Calculated properties

BaSc2S2Se2 in Cccm; MACE-MPA-0 (machine-learned potential); Voigt–Reuss–Hill shear modulus: 12.39 GPa; E_Hill: 32.39 GPa; Poisson's ratio from the Hill-averaged bulk and shear moduli: 0.307; polycrystalline P-wave velocity: 3.579 km s⁻¹; shear sound speed (polycrystalline): 1.888 km s⁻¹; elastic Debye temperature θD: 200.8 K
Be2ZnCdS4 in Pc; SevenNet-0 (machine-learned potential); V/N: 18.2 Å3/atom
Pb5 Sn1 Te6 in P-31m, #162; LAK; formation energy from the elements: -0.40 eV atom⁻¹
Ag1 Ni2 Pd1 Sn2 in Cmmm, #65, (100)-plane biaxial strain: +2.4%, cell clamped out of plane; PET-OMat-S (machine-learned potential) (remark: without LO-TO splitting); highest optical phonon frequency at Γ: 209 1/cm
As1 B2 In1 Sb2 in P3m1, #156; MACE-MPA-0 (machine-learned potential); V/N: 22.0 Å3/atom
TaIrGe in F-43m, +2% biaxial strain in the (110) plane; DFT (r2SCAN); calculated minimum vertical band gap: 1.694 eV
orthorhombic tin(II) sulfide in Pnma, #62; DFT (PBEsol) (remark: doubtful: it relaxed to a cell whose proportions differ from the given one's by over 8%; without LO-TO splitting); highest optical phonon frequency at Γ: 276 1/cm
Cu2GeS3 in Imm2, -1.5% uniaxial strain along [010]; DFT (PBEsol) (remark: without LO-TO splitting); highest optical phonon frequency at Γ: 393 1/cm
Mg5 O6 Zn1 in R32, #155, (0001)-plane biaxial strain: +1%, cell clamped out of plane; DFT (PBEsol); strain energy Es: 1.898 meV atom⁻¹; mean in-plane stress σ∥ (positive = tensile): 2.987 GPa
MgGeSbAsO8 in Cm; optB88-vdW; effective mass of electrons: 0.32 m_0
Al1 B2 Ga1 P4 in Pm, #6; HSE12s; calculated bandgap energy: 1.17 eV
Cu4 S6 Si1 Sn1 in Cm, #8; evGW0@r2SCAN; calculated bandgap energy: 0.90 eV [lab value: Cu2Sn0.5Si0.5S3 (alloy, Cc): band gap 1.4 eV]
AlB2-type niobium diboride, (10-10)-plane biaxial strain: +1.6%, cell clamped out of plane; PET-OMAD-S (machine-learned potential); lowest q = 0 optical phonon frequency ν_opt (minus sign if imaginary): 373.2 1/cm
Pb2Ti3O8 in C2/m, +1% biaxial strain in the (010) plane; DFT (r2SCAN); calculated bandgap energy: 2.05 eV
Ag3 Eu1 Ga1 in I4mm, #107; PET-OMat-S (machine-learned potential) (remark: doubtful: it relaxed to a cell whose proportions differ from the given one's by over 8%); elastic stiffness constant C44: 17.33 GPa; Poisson's ratio from the Hill-averaged bulk and shear moduli: 0.402; polycrystalline P-wave velocity: 2.953 km s⁻¹; shear sound speed (polycrystalline): 1.197 km s⁻¹; elastic Debye temperature θD: 143.0 K
ZrRhPdAu in Pmmm, +1.6% uniaxial strain along [010], other dimensions held; hybrid DFT (HSE06); calculated bandgap energy: 0.00 eV